Crystal	Space group	Case	Method	Remark	Result	observed
Gd2InRu2	Immm	-	r2SCAN	-	volume 21.7 Å³/atom	-
MnO6V2	P42/mnm	-	r2SCAN+U	-	volume 9.7 Å³/atom	MnO6V2 (C2/m): volume = 11.39 Å³/atom (diffraction)
Mn2O3	Pbcn	-	r2SCAN+rVV10	-	density 5.37 g/cm³; cohesive energy 5.16 eV/atom	Mn2O3 (Ia-3): cohesive energy = 2267.9 kJ/mol (298.15 K, atomisation enthalpy at 298 K); Mn2O3 (bixbyite, Tl2O3 type, Ia-3): density = 5.032 g/cm³ (298 K, X-ray density)
CsKCdO2	C2/c	-	r2SCAN	-	density 4.74 g/cm³; energy above competing phases 1 meV/atom; cohesive energy 2.93 eV/atom	-
AsTe2	C2	-	r2SCAN+rVV10	-	calculated excess of a free layer's least direct gap over its band gap 0.33 eV; depth of a free layer's highest filled level below the vacuum's 4.86 eV; step in the vacuum level across a free layer 0.00 eV; calculated excess of a free layer's band gap over the crystal's 0.51 eV; net moment of a free layer 0 μB per nm²	-
CsF7Sb2	C2/c	-	r2SCAN	-	volume 18.3 Å³/atom	volume = 18.58 Å³/atom (diffraction)
MnRu2Te	Fm-3m	-	r2SCAN	-	density 10.51 g/cm³; energy above competing phases 289 meV/atom; cohesive energy 4.53 eV/atom; states at Fermi level 0.49 per eV per atom	-
As2Co2LuNb	Pmn21	-	a learned potential, which relaxed it where DFT didn't	-	volume, as a learned potential alone relaxes it 14.79 Å³ per atom; formation energy, as a learned potential alone relaxes it -0.769 eV per atom; energy above rivals, as a learned potential alone relaxes it 92 meV per atom	-
Sr6Ni2ReO12	P1	-	r2SCAN+U	the magnetic order is undecided	largest atomic moment 1.63 μB; magnetisation 0.04 T; lead of parallel spins over the best other order -2.7 meV per magnetic atom	-
Ni4Si4Sr	I4/m	-	r2SCAN	-	volume 14.9 Å³/atom	-
BCa2N5	R-3m	-	PBE	-	volume 15.8 Å³/atom	-
elpasolite Cs2CuF6K	-	-	r2SCAN	-	calculated band gap 2.31 eV	-
KNi2Se2	I4/mmm	-	r2SCAN+rVV10	-	energy of formation -0.63 eV/atom	-
Hf4Lu3Nb3O20	P-1	-	r2SCANh	-	volume 11.5 Å³/atom	-
Rb3K5Be8O12	Pm	compare: mixture	LDA	-	volume in LDA 14.02 Å³ per atom; formation energy in LDA -2.372 eV per atom	-
ZnIrF7	Imma	-	r2SCAN	-	volume 15.1 Å³/atom	-
La2O12Rb3Ta3	R-3m	-	r2SCAN	-	energy of formation -3.01 eV/atom	-
LiBaAsP6	P21/m	-	an optimally tuned hybrid (PBE-based)	-	tuned share of exact exchange at short range 27.2 %; spread of the Wannier function that it's tuned on 3.58 Å²	-
CaGa2Mn2	Immm	-	r2SCAN	-	volume 19.2 Å³/atom	-
BeMoO4	F-43m	-	r2SCAN	-	energy of formation -2.36 eV/atom	-
BC2N	R3m	-	r2SCANh	-	volume 5.8 Å³/atom	-
KNi2P	Pmmn	-	PBE	-	energy of formation -0.38 eV/atom	-
LaZn2	P6/mmm	-	r2SCAN	-	bulk modulus 53 GPa	-
Fe3O12SnSr4	R-3	-	r2SCAN+U	-	density 5.76 g/cm³; energy above competing phases 34 meV/atom; states at Fermi level 0.12 per eV per atom	-
Ga2S3	P6122	-	HSEsol	-	energy of formation -0.77 eV/atom	Ga2S3 (Cc): formation enthalpy = -122.8 kcal/mol, or -1.065 eV/atom (298 K)
B2CeOs3	P6/mmm	compare: mixture	LDA against the same mixture	-	energy in LDA above the mixture of its competing phases -8 meV per atom	-
CuReN2	P63/mmc	-	r2SCAN	-	energy of formation -0.17 eV/atom	-
BCsS3Zn	Ama2	-	r2SCAN	-	energy of formation -0.94 eV/atom	-
BeLi3O3Rb	P21	-	r2SCAN	-	energy of formation -2.09 eV/atom	-
V2O3(OH)	Pm	-	r2SCAN+U+rVV10	-	volume 8.9 Å³/atom	-
AsKSSe	Cm	temperature: 300, doping: 20	scattering in proportion to the density of states in r2SCAN with spin-orbit coupling	-	Seebeck coefficient with 10²⁰ electrons per cm³ at 300 K, with scattering in proportion to the density of states -32 μV/K; Seebeck coefficient with 10²⁰ holes per cm³ at 300 K, with scattering in proportion to the density of states 54 μV/K	-
CsF6NaTh	P-3	-	r2SCAN	-	net moment 0.00 μB/atom	-